Q: What does evGW0@r2SCAN give for orthorhombic SrCa2Te3 [Immm, orthorhombic]?
A: The calculated bandgap is 3.11 eV.

Q: What does HSE06 give for trigonal Ga5AlN6 [P3m1, trigonal]?
A: The calculated bandgap is 3.31 eV.

Q: What does HSE06 give for CaCu2O4 [I41/a]?
A: The calculated bandgap is 2.27 eV.

Task: estimate the r2SCAN0 result for rhombohedral Ca3La4O9 [R32, rhombohedral].
Answer: calculated bandgap 5.81 eV

Task: estimate the r²SCAN result for monoclinic RbTlCuAuI4 [C2, monoclinic] (+0.5% uniaxial strain along [100]).
Answer: calculated bandgap 2.57 eV

Q: What does r²SCAN give for cubic Y3GaN [Pm-3m, cubic] (+1.6% uniaxial strain along [001], other dimensions held)?
A: The calculated bandgap is 0.00 eV.

Q: What does PBE0 give for rhombohedral CdHg3ZnTe5 [R3m, rhombohedral]?
A: The calculated bandgap is 0.98 eV.

Task: estimate the GGA-PBEsol result for Sc4Ga7Si [Cm].
Answer: calculated bandgap 0.00 eV

Q: What does r2SCAN+D3(BJ) give for trigonal BTe [P-3m1, trigonal]?
A: The calculated bandgap is 1.77 eV.

Q: What does DD-RSH-CAM give for monoclinic POFCl2 [P21/c, monoclinic] (at 2 GPa)?
A: The calculated bandgap is 9.74 eV.

Q: What does AM05 give for monoclinic zirconium oxide [P21/c, monoclinic]?
A: The calculated bandgap is 3.61 eV.
Experiment gives it a band gap of 5.5 eV.

Q: What does r²SCAN give for monoclinic HfTi2N2 [C2/m, monoclinic]?
A: The calculated bandgap is 0.00 eV.

Task: estimate the PBE0 result for RbKMgH4 [I4mm] (at 10 GPa).
Answer: calculated bandgap 5.66 eV

Q: What does LDA give for tetragonal In2PtAg [P4/mmm, tetragonal]?
A: The calculated bandgap is 0.00 eV.

Task: estimate the HSE06 result for orthorhombic Mo5Pt3 [Cmmm, orthorhombic] (on the lattice of Nb5Pt3).
Answer: calculated bandgap 0.00 eV

Task: estimate the r²SCAN result for monoclinic SnHf2S2Se4 [C2, monoclinic].
Answer: calculated bandgap 0.42 eV